When Ga2Sc3AlB2N8 (space group C2) is calculated with PBE, the density is 4.246 g/cm3, the mean nearest-neighbor separation is 1.767 Å, the cell length a is 6.687 Å, the b lattice parameter is 7.777 Å, the cell parameter along the c axis is 6.542 Å and the β (conventional cell) is 90.28 degrees.

We ran PBEsol on a two-dimensional (2D) nanosheet of GeSb2STe3 (remark: doubtful) and found that its valence band maximum below the vacuum level is 4.92 eV.

When a neutral cadmium-site vacancy (next to 3 S and 1 Te) in Cd3SSeTe (space group P3m1) (calculated in a cell of 36 atoms) is calculated with r²SCAN, the mean outward NN displacement Δr around the defect is -0.036 Å and the largest host-atom relaxation distance is 0.376 Å.

When a neutral niobium-on-platinum antisite defect in A15 Nb3Pt (space group Pm-3n) (32-atom cell, Pt-rich growth conditions) is calculated with PBE (remark: doubtful: it includes the strain energy of another functional's geometry), the defect formation energy is 2.13 eV.

We ran PBE on a silicon dopant on a nitrogen site in a sheet of BN (substitution level 1/16) and found that its total magnetization of the cell is 1 Bohr magnetons and its largest atomic spin magnetic moment is 0.260 Bohr magnetons.

We ran MACE-MPA-0 (machine-learned potential) on neutral interstitial oxygen in hexagonal TiB2 (24-atom cell, B-rich growth conditions) and found that its defect formation energy is 1.78 eV.

When a neutral niobium-site vacancy (site 2 of 2) in Nb2MoReS8 (space group Pmm2) (24-atom supercell, elemental reference states) is calculated with PBE (remark: doubtful: it includes the strain energy of another functional's geometry), the defect formation energy is 7.19 eV.

We ran PBEsol on the (010) surface of PtNiSi2 (space group Pmc21) (5.9 Å film) and found that its WF is 4.83 eV.

We ran PET-OMat-S (machine-learned potential) on the (100) facet of ordered Hf0.5Zr0.5O2 (space group Pmmn) (3.6 Å thick film) and found that its surface formation energy is 0.84 J/m².

We ran PBEsol on PbWS4 (space group I41/a) and found that its volume per atom is 24.5 Å³/atom.

When an oxygen dopant on a bromine site in Sr2BN2Br (space group R-3m) (substitution level 1/4) is calculated with MACE-MPA-0 (machine-learned potential), the ΔE_sub is 0.50 eV.

We ran PBEsol on a molybdenum dopant on a niobium site in TiAl3-type NbGa3 (20% Mo-doped) and found that its DOS within ~0.4 eV of EF is 0.255 states/eV per atom.

When Fe3CoNi4B4 (space group Amm2) is calculated with PBEsol, the net spin moment is 0.48 μB/atom.

We ran PBEsol on the (10-10) facet of Ta5NbN6 (space group P-62m) (9.0 Å thick film) and found that its calculated band gap Eg is 0.00 eV.

When PtCu3Sn4 (space group P2/m) is calculated with LDA, the DOS within ~0.4 eV of EF is 0.371 states/eV per atom.

When the (10-10) surface of WTeO6 (space group R-3) (7.3 Å film) is calculated with r²SCAN (remark: doubtful: it includes the strain energy of another functional's geometry), the surface formation energy is 1.03 J/m².

We ran LDA on the (110) facet of IrInBi (space group F-43m) (6.8 Å thick film) and found that its WF is 4.59 eV.

When a (0001) slab of Sb (with a thickness of about 7 Å) is calculated with LDA (remark: doubtful), the DOS within ~0.2 eV of EF is 0.103 states/eV per atom.

We ran optB88-vdW on a neutral Ge vacancy (site 2 of 3) in SnGe3Si8 (space group P3m1) (36-atom cell) (remark: doubtful) and found that its total magnetization of the cell is 0.223 Bohr magnetons and its largest atomic spin magnetic moment is 0.040 Bohr magnetons.

We ran PBE on Ag substituting for Ni in NiZnSb (space group F-43m) (1 in 8) and found that its DOS within ~0.4 eV of EF is 0.343 states/eV per atom.

We ran revPBE+D3(BJ) on the (11-20) surface of AgCuAl (space group P3m1) (7.0 Å film) (remark: doubtful: it includes the strain energy of another functional's geometry) and found that its surface formation energy is 1.97 J/m².

When the (100) facet of LaPd2Sb2 (space group P4/nmm) (9.2 Å thick film) is calculated with r²SCAN, the WF is 4.17 eV.

When the (110) surface of zinc-blende GaP (space group F-43m) (15.6 Å film) is calculated with HSE06@PBE, the valence band maximum below the vacuum level is 5.75 eV. When it is measured, the ionisation energy is 6.01 eV ((110) face).

We ran PBEsol on a two-dimensional (2D) nanosheet of GaSe and found that its cell length a is 3.742 Å, its mean nearest-neighbor separation is 2.445 Å, its distance between the outermost atomic planes is 4.777 Å and its mean bond length at the Ga site for 4-fold coordination is 2.452 Å.